Calculated properties

[PET-OMat-S (machine-learned potential)] monoclinic Co4NiPtCu2 (space group P2/m, No. 10): atomic volume = 11.8 Å³ per atom
[PBE] cubic Li2PtGa (space group F-43m, No. 216): unit-cell parameter a = 6.070 Å, crystal density = 8.275 g/cm3, nearest-neighbor distance averaged over all atoms = 2.629 Å [lab value: a = 6.069 Å (diffraction)]